According to LDA, chalcopyrite zinc silicon phosphide has a theoretical largest E_g near the Fermi energy of 1.192 eV and a theoretical electronic gap between occupied and empty levels of 1.192 eV. Experimentally, it has a band gap of 2.13 eV (77 K, pseudodirect, possibly indirect or defect-related; E perpendicular to c, absorption).
At the r2SCAN level, Sb substituting for Mg in SrMg2H6 (P4/mmm) (1 in 8) shows a theoretical largest E_g near the Fermi energy of 1.867 eV and a theoretical electronic gap between occupied and empty levels of 0.635 eV.
According to PBEsol, Se substituting for N (next to 2 P) in Mg2PN3 (Cmc21) (1 in 18) has a theoretical largest E_g near the Fermi energy of 2.422 eV and a theoretical electronic gap between occupied and empty levels of 0.147 eV. In experiments on undoped Mg2PN3 (Cmc21), the band gap is 5.3 eV (powder, N K-edge X-ray emission and absorption spectroscopy).
At the HSE06 level, Sn2S3Se (P3m1) shows a theoretical largest E_g near the Fermi energy of 1.450 eV and a theoretical electronic gap between occupied and empty levels of 1.450 eV.
According to TM, monoclinic CdMg4S6Zn (P2/m, monoclinic) has a theoretical largest E_g near the Fermi energy of 1.678 eV and a theoretical electronic gap between occupied and empty levels of 1.678 eV.
At the r2SCAN level, HNiOF (R3m) shows a theoretical largest E_g near the Fermi energy of 2.720 eV and a theoretical electronic gap between occupied and empty levels of 2.720 eV.
According to r2SCAN, a neutral Al-site vacancy (V(Al)) (site 3 of 4) in triclinic Al2As2GaSb (P1, triclinic) (supercell of 48 atoms) has a theoretical largest E_g near the Fermi energy of 0.647 eV and a theoretical electronic gap between occupied and empty levels of 0.000 eV.
At the HSE06 level, orthorhombic Na2PtTe2 (Cmc2_1, orthorhombic) shows a theoretical largest E_g near the Fermi energy of 1.423 eV and a theoretical electronic gap between occupied and empty levels of 1.423 eV.
At the Hartree-Fock level, a Pd substitutional on Ge (Pd(Ge)) (site 1 of 2) in monoclinic ordered Zr0.5Ti0.5GeO4 (P2, monoclinic) (1 out of 4) shows a theoretical largest E_g near the Fermi energy of 12.15 eV and a theoretical electronic gap between occupied and empty levels of 12.15 eV.
At the r2SCAN level, rhombohedral ordered Sc0.5Ga0.5N (R-3m, rhombohedral) shows a theoretical largest E_g near the Fermi energy of 1.847 eV and a theoretical electronic gap between occupied and empty levels of 1.847 eV.
At the HSE06 level, a Ge substitutional on In (Ge(In)) (6-fold site) in inverse spinel magnesium indium oxide (Imma, orthorhombic) (1 out of 8) shows a theoretical largest E_g near the Fermi energy of 2.571 eV and a theoretical electronic gap between occupied and empty levels of 0.000 eV.
According to optPBE-vdW, a neutral O-site vacancy (V(O)) (site 2 of 2) in tetragonal ordered Sr0.5Ca0.5CrO4 (I-4m2, tetragonal) (supercell of 36 atoms) (remark: doubtful) has a theoretical largest E_g near the Fermi energy of 1.114 eV.